DFT results

- Ge3SiC in Cm: DFT (LDA) V/N 17.0 Å³/atom
- Cu in Fm-3m: PW91 V/N 11.8 Å³/atom [measured: volume = 11.60 Å³/atom (diffraction)]